C2N2 (Pbca): theory against experiment

Highest zone-center phonon (calculated without LO-TO splitting). Calculations give 2398 cm⁻¹ with r2SCAN+D3(BJ), 2313 cm⁻¹ with rVV10 and 2493 cm⁻¹ with HSE06+D3. Measurements give 2340 cm⁻¹ (20 K, Raman spectroscopy).